In experiments on ZnSnP2 (I-42d), the thermal conductivity is 4.2 W/(m K) (polycrystal, 300 K, flash thermal diffusivity).
Task: estimate the HSE result for chalcopyrite-type ZnSnP2 (temperature: 300).
Answer: lattice thermal conductivity in its best direction at 300 K by the Boltzmann equation in HSE06 38.86 W/(m K), mean lattice thermal conductivity with one isotope of each element at 300 K by the Boltzmann equation in HSE06 42.31 W/(m K), share of the heat-carrying phonons' scattering that is by four-phonon collisions at 300 K by the Boltzmann equation in HSE06 13.2 %, free path beyond which half of the heat is carried at 300 K by the Boltzmann equation in HSE06 434.4 nm, lattice thermal conductivity along a at 300 K by the Boltzmann equation in HSE06 36.91 W/(m K) and lattice thermal conductivity along b at 300 K by the Boltzmann equation in HSE06 36.91 W/(m K)

Task: estimate the HSE result for orthorhombic ZnGeN2 (Pna21, No. 33).
Answer: lattice thermal conductivity in its best direction at 300 K by the Boltzmann equation in HSE06 68.14 W/(m K) and rise in the lattice thermal conductivity in HSE06 at 300 K with one isotope of each element 7.7 %

Q: What does HSE give for orthorhombic ordered Mg0.75Cd0.25S (Pmn21, No. 31) (temperature: 300)?
A: The lattice thermal conductivity in its best direction at 300 K by the Boltzmann equation in HSE06 is 9.67 W/(m K), the mean lattice thermal conductivity with one isotope of each element at 300 K by the Boltzmann equation in HSE06 is 9.49 W/(m K), the share of the heat-carrying phonons' scattering that is by four-phonon collisions at 300 K by the Boltzmann equation in HSE06 is 9.4 %, the free path beyond which half of the heat is carried at 300 K by the Boltzmann equation in HSE06 is 139.5 nm, the lattice thermal conductivity along a at 300 K by the Boltzmann equation in HSE06 is 9.61 W/(m K) and the lattice thermal conductivity along b at 300 K by the Boltzmann equation in HSE06 is 8.32 W/(m K).

Task: estimate the HSE result for tetragonal ordered Mg0.5Zn0.5S (P-4m2, No. 115) (temperature: 300).
Answer: lattice thermal conductivity in its best direction at 300 K by the Boltzmann equation in HSE06 18.71 W/(m K), mean lattice thermal conductivity with one isotope of each element at 300 K by the Boltzmann equation in HSE06 18.40 W/(m K), share of the heat-carrying phonons' scattering that is by four-phonon collisions at 300 K by the Boltzmann equation in HSE06 9.0 %, free path beyond which half of the heat is carried at 300 K by the Boltzmann equation in HSE06 90.8 nm, lattice thermal conductivity along a at 300 K by the Boltzmann equation in HSE06 18.71 W/(m K) and lattice thermal conductivity along b at 300 K by the Boltzmann equation in HSE06 18.71 W/(m K)

Q: What does HSE give for monoclinic Ho2MgGeO6 (P21/c, No. 14)?
A: The lattice thermal conductivity in its best direction at 300 K by the Boltzmann equation in HSE06 is 6.98 W/(m K).

Task: estimate the HSE result for orthorhombic Ta3O7F (Cmm2, No. 35) (temperature: 300).
Answer: lattice thermal conductivity in its best direction at 300 K by the Boltzmann equation in HSE06 16.63 W/(m K), mean lattice thermal conductivity with one isotope of each element at 300 K by the Boltzmann equation in HSE06 10.49 W/(m K), share of the heat-carrying phonons' scattering that is by four-phonon collisions at 300 K by the Boltzmann equation in HSE06 12.8 %, free path beyond which half of the heat is carried at 300 K by the Boltzmann equation in HSE06 19.9 nm, lattice thermal conductivity along a at 300 K by the Boltzmann equation in HSE06 7.40 W/(m K) and lattice thermal conductivity along b at 300 K by the Boltzmann equation in HSE06 7.44 W/(m K)

Q: What does HSE give for tetragonal ordered CdSn0.5Ge0.5P2 (I-4, No. 82)?
A: The lattice thermal conductivity in its best direction at 300 K by the Boltzmann equation in HSE06 is 15.85 W/(m K).

Task: estimate the HSE result for monoclinic Sr2SiO4.
Answer: lattice thermal conductivity in its best direction at 300 K by the Boltzmann equation in HSE06 2.06 W/(m K)

Task: estimate the HSE result for orthorhombic perovskite LaInO3.
Answer: lattice thermal conductivity in its best direction at 300 K by the Boltzmann equation in HSE06 3.64 W/(m K)

Task: estimate the HSE result for monoclinic Ca3Ga2P4 (C2/c, No. 15).
Answer: lattice thermal conductivity in its best direction at 300 K by the Boltzmann equation in HSE06 2.14 W/(m K)

Task: estimate the HSE result for rock-salt BaPo.
Answer: lattice thermal conductivity in its best direction at 300 K by the Boltzmann equation in HSE06 4.96 W/(m K)

Experimentally, CaMgSiO4 (Pnma) has a thermal conductivity of 3.18 W/(m K) (monticellite, 298 K).
Q: What does HSE give for CaMgSiO4 olivine (temperature: 300)?
A: The lattice thermal conductivity in its best direction at 300 K by the Boltzmann equation in HSE06 is 6.74 W/(m K), the mean lattice thermal conductivity with one isotope of each element at 300 K by the Boltzmann equation in HSE06 is 6.06 W/(m K), the share of the heat-carrying phonons' scattering that is by four-phonon collisions at 300 K by the Boltzmann equation in HSE06 is 6.0 %, the free path beyond which half of the heat is carried at 300 K by the Boltzmann equation in HSE06 is 22.9 nm, the lattice thermal conductivity along a at 300 K by the Boltzmann equation in HSE06 is 4.44 W/(m K) and the lattice thermal conductivity along b at 300 K by the Boltzmann equation in HSE06 is 6.74 W/(m K).